Calculated properties

Formula; Space group; Case; Method; Remark; Result; measured
Mo₃TlTe₃; P6₃/m; (10-10) facet, 8.4 Å thick layer; PBE; -; surface energy 0.1 J/m²; -
CuAu-ordered In₀.₅Ga₀.₅P; -; neutral indium self-interstitial, periodic cell with 32 atoms; vdW-DF-C09; -; "calculated widest gap near the Fermi level 0.974 eV; calculated gap between filled and empty levels 0.000 eV"; undoped In0.5Ga0.5P (alloy): band gap = 1.99 eV (13 K, direct)
2H-MoTe2; P63/mmc; sheet, 1 layer; LDA; -; electron affinity 3.9 eV; MoTe2 (P63/mmc): electron affinity = 4.14 eV (film, 5.6 nm, UPS valence edge combined with the Tauc gap)
příbramite (copper antimony diselenide); Pnma; (010) facet, 6.1 Å thick layer; PBE; -; surface energy 0.2 J/m²; -
SnGe; P63mc; (10-10) surface, 11.1 Å film, hydrogen-capped; LDA; -; surface energy relative to the bulk and H2 molecules 0.345 J/m²; -
ThCu₂; P6/mmm; (10-11) facet, 10.1 Å thick layer; PET-MAD-S 1.6 (machine-learned potential); -; surface energy 1.2 J/m²; -
TaCuAl10; P-1; -; PBEsol; -; "lattice constant a 4.981 Å; lattice constant b 4.981 Å; lattice constant c 9.240 Å"; -
PbSi₂N₄; I-42d; gallium incorporated on the lead sublattice, on 1 of 4 sublattice sites; PBE; doubtful; net spin moment of the cell 0.999 μB; -
VSnS₄; P2/m; antimony incorporated on the tin sublattice, on 1 of 4 sublattice sites; PET-OMat-S (machine-learned potential); "not the ground state; doubtful: it includes the strain energy of another functional's geometry"; substitution energy 0.3 eV; -
indium metal; I4/mmm; (100) facet, 13.4 Å thick layer; LDA (VWN)+SOC; -; density of states within about 0.2 eV of the Fermi level 0.460 states/eV per atom; -
pyrite-type platinum diarsenide; -; iridium incorporated on the platinum sublattice, on 1 of 8 sublattice sites; r2SCAN+rVV10; -; "calculated widest gap near the Fermi level 0.245 eV; calculated gap between filled and empty levels 0.000 eV"; undoped PtAs2 (Pa-3): band gap = 0.5 eV (ceramic, thermal gap, approximate, resistivity vs temperature)
iridium(IV) oxide; Cmmm; neutral missing oxygen atom (site 2 of 2), +1% biaxial (110) strain, 24-atom supercell, O-rich conditions; MACE-MPA-0 (machine-learned potential); -; formation energy 3.9 eV; -